When tetragonal HfGaAl2 intermetallic (space group P4/mmm, tetragonal) is calculated with HSE06 hybrid DFT (remark: doubtful), the mean Fermi velocity ⟨vF⟩ is 7.710 10⁵ m/s.
When rhombohedral Ta2CoAl3 intermetallic (space group R-3m, rhombohedral) (uniaxially strained by -0.5% along [11-20]) is calculated with HSE06 hybrid DFT, the V/N is 14 Å^3/atom.
When tetragonal PtNiCuAl3 intermetallic (space group P4mm, tetragonal) is calculated with HSE12 (remark: without LO-TO splitting), the highest Γ-point phonon frequency is 376 cm^-1.
When FePtNi (space group I4mm) is calculated with mBEEF, the N(E) within ~0.2 eV of EF is 0.621 states/eV per atom, the mean Fermi velocity ⟨vF⟩ is 5.080 10⁵ m/s, the DOS spin polarization near EF is -47.76 % and the maximum spin magnetic moment on a single atom is 3.117 μ_B.
We ran PBEsol+D3(BJ) on wurtzite InSb (sheared by +3% between the [0001] and [1-100] axes) (remark: without LO-TO splitting) and found that its highest Γ-point phonon frequency is 183 cm^-1. Measurements on unstrained InSb (zincblende, F-43m) find a highest zone-centre phonon of 179.6 cm⁻¹ (300 K, polarized micro-Raman).
When tetragonal AgGaSe2 (silver gallium selenide) (space group P-4m2, tetragonal) is calculated with GAM, the formation enthalpy is -0.4 eV atom⁻¹. When AgGaSe2 (I-42d) is measured, the formation enthalpy is -239.4 kJ/mol (298 K, EMF).
When monoclinic Ca2Zr3O8 (calcium zirconium oxide) (space group C2/m, monoclinic) is calculated with r²SCAN+D3(BJ)-ATM (remark: doubtful), the mh* (harmonic average over directions) is 2.017 m0.
When tetragonal SrGaAlS4 (strontium gallium aluminum sulfide) (space group P4/nbm, tetragonal) is calculated with CAM-B3LYP, the bulk elastic modulus is 37 GPa.
We ran HSE06 hybrid DFT on rhombohedral YCuSe2 (yttrium copper selenide) (space group R-3m, rhombohedral) and found that its V/N is 29 Å^3/atom.
When monoclinic HgGa2PbBr4 (mercury gallium lead bromide) (space group C2/m, monoclinic) is calculated with GGA-PBEsol, the formation enthalpy is -0.7 eV atom⁻¹.
We ran PET-OMAD-S (machine-learned potential) on tetragonal Cs2HgGeSe4 (space group I-4, tetragonal) and found that its lowest optical phonon frequency at Γ (imaginary shown as negative) is 22.31 cm^-1.
When tetragonal BaAgCuAs2 (barium silver copper arsenide) (space group I-4m2, tetragonal) is calculated with OFR2, the V/N is 21 Å^3/atom.